Calculated properties

MgGeO$_{3}$ (No. 8), Ga replacing Ge (GaGe) (6-fold site), 16.7% Ga
functional: DFT-PBEsol
remark: doubtful
total spin moment per cell: 0.999 μ_B
largest on-site spin moment: 0.245 μ_B

CuO, Bi substituting for Cu in a sheet, 5.56% Bi
functional: PBEsol+D3
D(E) averaged from about 0.4 eV below to about 0.4 eV above E$_{F}$: 0.401 states/eV per atom

GaAl$_{2}$N$_{3}$ (gallium aluminum nitride) (No. 8), S replacing N (SN) (site 1 of 6), 1 in 18
functional: DFT-PBE
length of lattice vector a: 11.77 Å
cell length b: 3.203 Å
c-axis lattice parameter: 7.601 Å
average distance from the dopant site to its 4 nearest neighbors: 2.278 Å
volume change per atom: 4.794 %

TaNbN2 (Pmm2)
functional: PET-OMAD-S (machine-learned potential)
bulk modulus B: 306 GPa

NbW$_{2}$SnS$_{8}$ (niobium tungsten tin sulfide) (No. 187), neutral vacancy on the W sublattice (VW), 36-atom cell
functional: rev-vdW-DF2
D(E) averaged from about 0.4 eV below to about 0.4 eV above E$_{F}$: 0.299 states/eV per atom

TiCoNi2Al2 (P3m1), (11-20) surface, 6.2 Å film
functional: vdW-DF2
D(E) averaged from about 0.2 eV below to about 0.2 eV above E$_{F}$: 0.949 states/eV per atom

Mo4TeSeS6, sheet
functional: GLLB-SC
directional harmonic mean hole mass ⟨1/m$_{h}$*⟩⁻¹: 0.620 m₀

BaF4Sn (P4/nmm), 2D slab, number of layers: 2
functional: PET-MAD-S 1.6+D3(BJ) (machine-learned potential)
energy of cleavage: 0.3 J/m2

tetragonal MoO$_{2}$
functional: RPBE
remark: doubtful: the run may have ended in a false, metastable or unconverged electronic or spin state
magnetization M: 0.0 μB/atom

wurtzite LiBr (No. 186), neutral Br interstitial (Br$_\text{i}$), 36-atom cell
functional: DFT-r2SCAN
total spin moment per cell: 1 μ_B
largest on-site spin moment: 0.350 μ_B

ScSe (scandium selenide) (No. 139), Br replacing Se (BrSe), under -1.6% of biaxial strain in the (001) plane, 1 in 16
functional: DFT-r2SCAN
remark: doubtful: it includes the strain energy of another functional's geometry
ΔE$_{sub}$: 1.7 eV

Mo2WO9 (P-3m1)
functional: DFT-PBEsol
remark: doubtful: the cell and its end members may not have kept one structure
mixing enthalpy with respect to Pm$\bar{3}$m WO$_{3}$ and Pm$\bar{3}$m MoO$_{3}$: 1.651 meV per atom

vacancy-ordered double perovskite SnRb$_{2}$Br$_{6}$ (No. 225), Te replacing Br (TeBr), 4.17% Te
functional: DFT-PBE
length of lattice vector a: 11.02 Å
average distance from the dopant site to its nearest neighbor: 2.800 Å
volume change per atom: 0.661 %

TaSnSe$_{4}$ (tantalum tin selenide) (No. 164), Bi replacing Ta (BiTa), 1 in 4
functional: rev-vdW-DF2
D(E) averaged from about 0.4 eV below to about 0.4 eV above E$_{F}$: 0.223 states/eV per atom

Sn$_{5}$GeS$_{3}$Se$_{3}$, 2D slab
functional: DFT-PBE
ΔE$_{f}$: -0.4 eV/atom

TaLi$_{2}$SbO$_{6}$ (No. 146)
functional: DFT-r2SCAN
calculated largest energy gap near the Fermi level: 3.676 eV
calculated HOMO-LUMO gap: 3.676 eV

cristobalite-type GeO$_{2}$ (001) surface (No. 92), 5.5 Å film
functional: LAK
ionization energy: 8.5 eV

ReMoS$_{2}$Se$_{2}$ (No. 11)
functional: DFT (LDA)
remark: doubtful: it includes the strain energy of another functional's geometry
ΔE$_{f}$: -0.6 eV/atom

ordered Zn$_{0.5}$Hg$_{0.5}$S (No. 8), Al replacing Hg (AlHg) (site 2 of 2), 1 in 9
functional: DFT-r2SCAN
calculated largest energy gap near the Fermi level: 1.023 eV
calculated HOMO-LUMO gap: 0.000 eV

ordered In$_{0.5}$Ga$_{0.5}$S (No. 160), 2D slab, 2 layers
functional: revPBE+D3(BJ)
remark: doubtful
conduction band minimum below the vacuum level: 4.7 eV

ordered PtGe$_{0.5}$Si$_{0.5}$ (001) surface (No. 14), 3.7 Å film
functional: DFT-PBEsol
D(E) averaged from about 0.2 eV below to about 0.2 eV above E$_{F}$: 0.570 states/eV per atom

HfZrTiN3 (Imm2), (010) surface, 8.9 Å film
functional: revPBE
remark: doubtful: it includes the strain energy of another functional's geometry
surface energy γ: 1.3 J/m2

Ga$_{3}$PAs$_{2}$ (No. 156), Se replacing P (SeP), under +0.5% of biaxial strain in the (0001) plane ({111} on the underlying cubic axes), 1 in 4
functional: DFT-PBE
length of lattice vector a: 4.025 Å
c-axis lattice parameter: 9.887 Å
average distance from the dopant site to its 4 nearest neighbors: 2.596 Å
volume change per atom: 1.072 %

wurtzite BN
functional: HSE06@PBE
calculated minimum direct band gap: 9.989 eV
measured: BN (hexagonal (layered), P63/mmc): smallest direct gap 6.42 eV (film, 300 K, photocurrent excitation spectroscopy)